Computed values

BiI3-type FeCl₃, sheet, 2 layers / rev-vdW-DF2 (remark: not the ground state) / valence band maximum below the vacuum level 7.4 eV
Sc₂Ge₂S₅ (#164), sheet, 1 layer / rev-vdW-DF2 / valence band maximum below the vacuum level 6.2 eV
altaite (PbTe), (110) slab, 9.3 Å film / revPBE / valence band maximum below the vacuum level 4.7 eV [measured: PbTe (Fm-3m): ionisation energy 5 eV (sum of gap and electron affinity)]
matlockite-type PbFBr, (100) slab, 8.3 Å film / HSE06@PBE / valence band maximum below the vacuum level 7.1 eV
layered LiMoO₂ (#166), (11-20) slab, 5.5 Å film / LDA / valence band maximum below the vacuum level 3.4 eV
Al₂CTe (#160), (11-20) slab, 7.3 Å film / PBEsol / valence band maximum below the vacuum level 4.7 eV
CdGeCl6 (R3), sheet, 2 layers / PBE+D3 (remark: doubtful) / valence band maximum below the vacuum level 7.7 eV
zinc-blende CdTe (F-43m), (110) surface, 7.0 Å film / HSE06 / valence band maximum below the vacuum level 5.7 eV [measured: ionisation energy 5.78 eV ((110) face)]
CaGaGeH (P3m1), (11-20) surface, 4.2 Å film / r2SCAN / valence band maximum below the vacuum level 4.1 eV
4H-SnS₂, sheet, 4 layers / LDA (remark: doubtful) / valence band maximum below the vacuum level 6.7 eV [measured: SnS2 (P-3m1): ionisation energy 6.44 eV (single crystal, 300 K, slight surface contamination, possible band bending, XPS)]
rutile GeO₂, (101) slab, 9.7 Å film / HSE06@PBE / valence band maximum below the vacuum level 8.7 eV
Rb₂SiF₆ (#225), (110) slab, 9.2 Å film / r2SCAN / valence band maximum below the vacuum level 8.5 eV
Na₄SnS₄ (#114), (001) slab, 10.4 Å film / PBE / valence band maximum below the vacuum level 5.6 eV
Mg₂Zn₂S₃Se (#156), (11-20) slab, 3.9 Å film / PBEsol / valence band maximum below the vacuum level 6.3 eV
CsKBr₂ (#166), (11-20) slab, 9.9 Å film / HSE06 / valence band maximum below the vacuum level 6.2 eV
GeSiO₄ (#4), (001) slab, 7.0 Å film / PW91 / valence band maximum below the vacuum level 8.0 eV